the RPA on the volume (on r2SCAN's orbitals) gives Ba$_{3}$In(BO$_{3}$)$_{3}$ [R$\bar{3}$] a V$_{RPA}$ of 13.76 Å³/atom.

the RPA on the volume (on r2SCAN's orbitals) gives Ca$_{4}$SbAsO [I4mm] a V$_{RPA}$ of 24.20 Å³/atom.

the RPA on the volume (on r2SCAN's orbitals) predicts that Hf$_{4}$BN$_{2}$ [R$\bar{3}$m] has a V$_{RPA}$ of 13.81 Å³/atom.

the RPA on the volume (on r2SCAN's orbitals) gives AgCuCdSiTe$_{4}$ [I$\bar{4}$] a V$_{RPA}$ of 29.35 Å³/atom.

the RPA on the volume (on r2SCAN's orbitals) gives Cs$_{2}$ZrSe$_{3}$ [Cmcm] a V$_{RPA}$ of 36.81 Å³/atom.

the RPA on the volume (on r2SCAN's orbitals) gives AgGaGeTe4 [I-4] a V$_{RPA}$ of 30.67 Å³/atom.

the RPA on the volume (on r2SCAN's orbitals) gives MgAl$_{2}$SiN$_{4}$ [Pc] a V$_{RPA}$ of 10.61 Å³/atom.

the RPA on the volume (on r2SCAN's orbitals) predicts that ordered AgIn$_{0.5}$Ga$_{0.5}$TeSe [C2] has a V$_{RPA}$ of 28.88 Å³/atom.

the RPA on the volume (on r2SCAN's orbitals) gives In$_{2}$Te [P$\bar{3}$m1] a V$_{RPA}$ of 30.17 Å³/atom.

the RPA on the volume (on r2SCAN's orbitals) gives La2Rh5B4 [Fmmm] a V$_{RPA}$ of 14.17 Å³/atom. Experiment gives it a volume of 14.17 Å³/atom (diffraction).

the RPA on the volume (on r2SCAN's orbitals) gives MgHfN$_{2}$ [I4$_{1}$/amd] a V$_{RPA}$ of 11.09 Å³/atom.

the RPA on the volume (on r2SCAN's orbitals) predicts that TiNbC2 [R-3m] has a V$_{RPA}$ of 10.64 Å³/atom.